Simulation summary

Within DFT-r2SCAN, Cs2 O1 in Pnma is found to have an atomic volume of 34.1 A^3/atom. As measured, Cs2 O1 (R-3m) has a volume of 33.10 Å³/atom (diffraction).
fcc GdH3 was studied in DFT-r2SCAN, where its largest local moment equals 6.85 μB, its saturation magnetization equals 2.28 T, its magnitude of the spin polarisation P at the Fermi energy equals 88 % and its magnetic energy difference ΔE = E_other − EFM (lowest-energy other order) equals 6 meV per magnetic atom.
Within DFT-r2SCAN, K1 Mn1 Rh1 S3 in Cmcm is found to have a net spin moment of 0.00 μB per atom.
AcCoO3 in Imma was studied in r2SCAN+U, where its atomic volume equals 12.1 A^3/atom.
Co1 S1 Se1 in P2_13 was studied in DFT-PBE, where its largest local moment equals 0.84 μB, its saturation magnetization equals 0.24 T, its magnitude of the spin polarisation P at the Fermi energy equals 38 % and its magnetic energy difference ΔE = E_other − EFM (lowest-energy other order) equals 24 meV per magnetic atom.
(C3H7N)(C2N2S4) in P1 was studied in r2SCAN+D4, where its D_calc equals 1.52 g cm⁻³ and its decomposition energy ΔEd (compound minus competing phases) equals 341 meV atom⁻¹.
Within r2SCAN+rVV10, In4 P4 S1 Zn1 in R3m is found to have a net spin moment of 0.00 μB per atom.
Cr2SiO4 in Fddd was studied in PBE+U, where its calculated bandgap equals 2.51 eV.
Be3 Ga1 Ti2 in R-3m (spin polarisation off) was studied in DFT-r2SCAN, where its bulk modulus K equals 135 GPa.
Al3 Fe1 O6 in R-3 was studied in r2SCAN+U (remark: the magnetic order is undecided), where its largest local moment equals 3.94 μB, its saturation magnetization equals 0.65 T and its magnetic energy difference ΔE = E_other − EFM (lowest-energy other order) equals 0.0 meV per magnetic atom.
Al1 C1 Y1 in Cmcm was studied in DFT-r2SCAN, where its E_f equals -0.33 eV per atom.
Within r2SCAN, of the electrons alone, at long wavelengths, Hf2 O6 Ra1 Sr1 in Cmmm is found to have a refractive index n of 2.061 and a birefringence Δn of 0.011.
Within r2SCAN+U, Cu1 Mn1 Mo1 O5 in C2/c is found to have a net spin moment of 0.00 μB per atom.
Within r2SCAN fit to orders, Monte Carlo, spinel ZnCr2Se4 is found to have a TC from Jij fitted to energies of spin configurations of 86 K.
Within DFT-HSE06, Li2 Lu1 O4 Y1 in P2_1/m is found to have a calculated bandgap of 6.28 eV.
Cr1 Na1 O6 Tc2 in Cm was studied in DFT-HSE06, where its net spin moment equals 0.00 μB per atom.
Au1 P1 Se3 Tl1 in C2/m was studied in DFT-PBE, where its E_f equals -0.22 eV per atom.
Within DFT-HSE06, F6 Mg1 Pb2 in P-3m1 is found to have a calculated smallest direct gap of 6.23 eV, a D_calc of 7.68 g cm⁻³ and a decomposition energy ΔEd (compound minus competing phases) of 88 meV atom⁻¹.
Within DFT-r2SCAN, Ni2 O5 Sr1 in C2/c is found to have a net spin moment of 0.00 μB per atom.
Au2 Sb1 Y5 in I4/mcm was studied in DFT-PBE, where its net spin moment equals 0.00 μB per atom.
Within r2SCAN+rVV10, cinnabar-type HgSe is found to have a net spin moment of 0.00 μB per atom.
Within DFT-PBE, Br1 O1 Y1 in P4/nmm is found to have an atomic volume of 23.3 A^3/atom.
B1 Be1 Ta1 in P6_3/mmc was studied in DFT-PBE, where its E_f equals -0.67 eV per atom.
Mn5 Te8 in P-3m1 was studied in DFT-r2SCAN, where its D_calc equals 6.16 g cm⁻³, its decomposition energy ΔEd (compound minus competing phases) equals 20 meV atom⁻¹, its E_coh per atom equals 3.08 eV per atom and its density of states at the Fermi energy equals 0.38 per eV per atom.